First-principles data

Calculations on GaB3P4 (P-43m) with DFT-PBEsol yield a compression modulus of 139 GPa.
Calculations on B4AsN3 (P-43m) with DFT-PBEsol yield a compression modulus of 269 GPa.
With MACE-MPA-0+D3(BJ) (machine-learned potential), we obtain for beta-dimagnesium silicide a compression modulus of 56 GPa. In experiments on it, the bulk modulus is 55 GPa (Voigt average from measured stiffnesses).
Calculations on iron palladium (No. 166) with MEAM (force field) yield a compression modulus of 169 GPa.
With DFT-r2SCAN, we obtain for SnGe2SiO8 (Cmm2) a compression modulus of 252 GPa.
Calculations on cubic diamond (carbon) with DFT (LDA) yield a compression modulus of 466 GPa. Experiment gives it a bulk modulus of 443 GPa (diamond).
With PET-OMAD-S (machine-learned potential), we obtain for In3P2As (No. 119) a compression modulus of 61 GPa.
Calculations on MgInAl2Si2 (Pmn21) with PET-MAD-S 1.6 (machine-learned potential) yield a compression modulus of 66 GPa.
With PBE+D3(BJ), we obtain for BiSbSe3 (No. 160) a compression modulus of 41 GPa.
With PET-OMat-S (machine-learned potential), we obtain for ordered Fe2Co3Al0.5Ga0.5 (No. 139) a compression modulus of 173 GPa.
With PET-MAD-S 1.6+D3(BJ) (machine-learned potential), we obtain for MoTiNa2O6 (No. 146) a compression modulus of 114 GPa.
With MACE-MPA-0+D3(BJ) (machine-learned potential), we obtain for ordered WSe1.75Te0.25 (No. 6) a compression modulus of 67 GPa.
Calculations on B1 zinc(II) oxide with rigid-ion Morse (force field) yield a compression modulus of 191 GPa. Measurements on ZnO (Fm-3m) find a bulk modulus of 202.5 GPa (powder, 300 K, high-pressure X-ray diffraction).
With DFT-PBEsol, we obtain for Mo2Ta2CN (No. 119) a compression modulus of 283 GPa.
Calculations on TaSiC2 (No. 160) with MACE-MPA-0 (machine-learned potential) yield a compression modulus of 166 GPa.
With MACE-MPA-0 (machine-learned potential), we obtain for CuInSn2O6 (R3) a compression modulus of 113 GPa.
Calculations on SnSi2CGe2 (No. 44) with PET-MAD-S 1.6 (machine-learned potential) yield a compression modulus of 92 GPa.
With MACE-MPA-0 (machine-learned potential), we obtain for WZrSi (No. 46) a compression modulus of 190 GPa.
With PET-OMAD-S (machine-learned potential), we obtain for ordered Ga0.5Al0.25In0.25As0.75Sb0.25 (No. 25) a compression modulus of 57 GPa.
With SevenNet-l3i5 (machine-learned potential), we obtain for ordered Mg0.25Zn0.75SiN2 (No. 166) a compression modulus of 246 GPa.
Calculations on ordered K0.25Na0.75 (No. 225) with DFT-PBEsol yield a compression modulus of 7 GPa.
With PET-MAD-S 1.6 (machine-learned potential), we obtain for TiTlKF6 (No. 156) a compression modulus of 35 GPa.
Calculations on Al14GaMg (No. 166) with SevenNet-0 (machine-learned potential) (remark: doubtful: it relaxed to a cell whose proportions differ from the given one's by over 8%) yield a compression modulus of 71 GPa.
Calculations on RuTiO4 (No. 113) with MACE-MPA-0 (machine-learned potential) yield a compression modulus of 210 GPa.